crystal; space group; system; method; remark; result; expt.
Zr3B4; Immm; on the lattice of Nb3B4; PET-OMAD-S (machine-learned potential); without LO-TO splitting; highest Γ-point phonon frequency 818 1/cm; -
trigonal ordered MoS0.75Se0.25Te; P3m1, no. 156; ε_biax = +0.8% in the (0001) plane; rVV10; -; atomic volume 22.8 Å³/atom; -
ZrTiAg; I4mm; -; MS-B86bl; -; enthalpy of formation -0.11 eV atom⁻¹; -
rhombohedral ScAuTe2; R-3m, no. 166; -; LDA; doubtful: the gap is so narrow that the bands may be crossed or inverted; calculated energy gap 0.13 eV; -
monoclinic La4Ni3PtSi4; C2, no. 5; -; r2SCAN; -; "ρ 6.885 g/cc; average nearest-neighbour interatomic distance 2.610 Å; lattice constant a 5.956 Å; unit-cell parameter b 14.13 Å; unit-cell edge length c 5.957 Å; cell angle beta (conventional cell) 90.87 deg"; -
YNiB2; Amm2; at 2 GPa; r2SCAN; -; "maximum first-shell Y–neighbour separation r_max 3.124 Å; ΔV/V_0 -1.473 %"; -
hexagonal Ti2ZnN; P6_3/mmc, no. 194; [1-100] axis strained uniaxially by -1.2%; r2SCAN; without LO-TO splitting; highest Γ-point phonon frequency 629 1/cm; -
orthorhombic CrPt2; Immm, no. 71; -; HSE06; "not the ground state; doubtful"; enthalpy of formation 0.20 eV atom⁻¹; -
monoclinic Mg2HgTe3; Cc, no. 9; -; LDA; -; conduction-band effective mass 0.11 mₑ; -
perovskite KZnF3; Pm-3m, no. 221; ε_biax = -1.5% in the (001) plane; PBEsol; -; calculated minimum direct energy gap 5.664 eV; -
orthorhombic PF3; Ama2, no. 40; P = 0.5 GPa; r2SCAN+D3(BJ); -; "ρ 2.257 g/cc; average nearest-neighbour interatomic distance 1.581 Å; minimum first-shell coordination distance d_min of P 1.580 Å; maximum first-shell P–neighbour separation r_max 1.584 Å"; -
trigonal RbAgPbF6; P312, no. 149; with the lattice vectors of CsAgPbF6; r2SCAN; -; static dielectric constant 6.2; -
monoclinic ordered In0.75Ga0.25Se0.75S0.25; Cm, no. 8; -; HSE06+D3(BJ); -; atomic volume 26.3 Å³/atom; -
Cu2Au2Ag; C2/c; -; r2SCAN; -; enthalpy of formation -0.01 eV atom⁻¹; -
2Ha-TaSe2; -; [1-100], [0001] shear strain component = +2.25%; r2SCAN+D3(BJ); -; "density of states N(E) averaged over approximately E_F ± 0.2 eV 0.781 states/eV per atom; E(ε) − E(0) 0.318 meV/atom; stress in shear 0.200 GPa"; -
CuV2O6; P-1; +1% uniaxial strain along [001]; r2SCAN+rVV10; -; largest on-site spin moment 0.678 μ_B; CuV2O6 (P-1): ordered moment 0.72 μB (for Cu, assuming one of two possible magnetic structures, extrapolated to 0 K, by neutron diffraction, on a powder)
rhombohedral ordered In0.5Al0.5P0.5As0.5; R3m, no. 160; P = 1 GPa; PBEsol on HSE06 bands + spin-orbit coupling; -; "spherically averaged electron mobility μ_n (300 K) 421.7 cm²/Vs; 300 K electron mobility parallel to the basal plane 366.9 cm²/Vs; c-axis electron mobility μ_n (300 K) 531.2 cm²/Vs; hole mobility μ_h at room temperature (averaged over directions) 195.3 cm²/Vs; in-plane (ab) hole mobility at room temperature 244.0 cm²/Vs; 300 K hole mobility along the crystallographic c axis 97.87 cm²/Vs"; -
monoclinic InGaAlSb3; Cc, no. 9; -; MACE-MPA-0 (machine-learned potential); -; frequency of the lowest Γ-point optical mode (negative values denote imaginary frequencies) 42.27 1/cm; -
tetragonal K2AgSbO4; I-4, no. 82; ε_biax = -2% in the (001) plane; vdW-DF3-opt2; -; atomic volume 18.0 Å³/atom; -
monoclinic Sr2BiSbO6; C2/m, no. 12; -; M06-HF; -; calculated energy gap 9.73 eV; -
tetragonal ordered Sr2Ir2Al0.5Ga0.5Si; I4mm, no. 107; -; PBEsol; -; atomic volume 22.7 Å³/atom; -
tetragonal Pb2Fe2OS2F2; I4/mmm, no. 139; P = 6 GPa; HISS; -; largest on-site spin moment 3.479 μ_B; -
cubic La3CaAu; Pm-3m, no. 221; -; PBEsol; -; frequency of the lowest Γ-point optical mode (negative values denote imaginary frequencies) 22.26 1/cm; -
trigonal InGa5As6; P31m, no. 157; [11-20] axis strained uniaxially by +3%; GFN1-xTB (tight binding); -; atomic volume 24.5 Å³/atom; -